Experiment gives HfO2 (monoclinic, P21/c) a smallest direct gap of 5.61 eV (powder, 300 K, diffuse reflectance). According to B3LYP, cubic hafnium(IV) oxide (Fm-3m) has a calculated smallest valence-to-conduction band gap at the same k-point of 5.840 eV.
According to r²SCAN, Al1 Cr2 Sn1 Ti4 (R-3m) has a DOS within ~0.2 eV of E$_{F}$ of 0.449 states/eV per atom.